Computed values

Formula, Symmetry, System, lab value, Theory, Remark, Result
Mo5P3, Pmmn, -, -, r²SCAN+rVV10, -, average volume per atom 14.7 Å³/atom
Li3Sc4Cr3O6(CO3)6, P-1, -, -, DFT-r2SCAN, -, K_0 73 GPa
LiV₆O₁₅, Cm, -, -, DFT-r2SCAN, -, theoretical energy gap 0.00 eV
ZrNb₃Fe₈(112̄2), P3m1, -, -, DFT-PBEsol, -, specific surface energy 3.01 J/m2
Ag₂₂Cd₁₇S₈, P4̄m2, -, -, r²SCAN+rVV10, -, crystal density 7.83 g cm⁻³; decomposition energy (negative if stable) 30 meV atom⁻¹; cohesive energy (E_coh) 2.77 eV atom⁻¹; density of states at the Fermi energy 0.19 per eV per atom
PrZn₃WN₅, Pna2₁, -, -, DFT-r2SCAN, -, formation energy -0.58 eV atom⁻¹
BiGaTiS₅, C2/m, -, -, r²SCAN+rVV10, -, formation energy -0.87 eV atom⁻¹
Ag₂BiSnO₆, C2, -, -, DFT-r2SCAN, -, formation energy -0.78 eV atom⁻¹
PtAlNbO₆, Pbcn, -, -, r²SCAN+rVV10, -, formation energy -2.30 eV atom⁻¹
AlGeTaO₆, P2/c, -, -, r²SCAN+U, -, net magnetic moment μ 0.00 μB/atom
BiHg₃SeS₃Br(0001), P6₃mc, -, -, r²SCAN+rVV10, -, specific surface energy 0.23 J/m2
Sc2IrO6, P-31m, -, -, DFT-HSE06, -, theoretical energy gap 1.13 eV
hexagonal MnSb(202̄1), -, -, -, DFT-r2SCAN, -, WF 4.36 eV
Mn₂O₃, Pbcn, -, Mn2O3 (phase not stated): bulk modulus = 169.1 GPa, r²SCAN+U, -, K_0 167 GPa
wolframite-type InVO₄, P2/c, -, InVO4 (Cmcm): volume = 13.53 Å³/atom (diffraction), DFT-PBEsol, -, average volume per atom 10.9 Å³/atom
CoSbF₆, P1̄, -, -, r²SCAN+U+rVV10, the magnetic order is undecided, net magnetic moment μ 0.09 μB/atom
ThC, R3̄m, -, "ThC (Fm-3m): formation enthalpy = -29.6 kcal/mol (single crystal, 298 K)", DFT-r2SCAN, -, formation energy -0.37 eV atom⁻¹
LuCo₄Ge₂, P4₂/mnm, -, -, DFT-r2SCAN, -, formation energy -0.29 eV atom⁻¹
Zr₂FeNi, Pmma, "double counting: fixed, bands: pbesol, kelvin: 600", -, PBEsol+DMFT at 600 K with a fixed double counting, -, "smaller of the magnetic-ion shares of the valence and conduction band edge states in DMFT, taken as 0 when no gap exists or a wide band sets it 0.00 %"
BaYAuSe₃, P2₁/m, -, -, DFT-HSE06, -, theoretical minimum direct band gap 1.26 eV; theoretical E_gap with SO coupling 1.17 eV
Sr2Co2ScN3, P2/m, -, -, DFT-r2SCAN, -, theoretical energy gap 0.15 eV
Ga₂SiO₅, Pnma, -, -, r²SCAN+rVV10, -, net magnetic moment μ 0.00 μB/atom
Bi₄O₅S, Aea2, -, -, r²SCAN+rVV10, -, net magnetic moment μ 0.00 μB/atom
Mg₃Co₂Ru(111), Fd3̄m, -, -, DFT-r2SCAN, -, specific surface energy 1.23 J/m2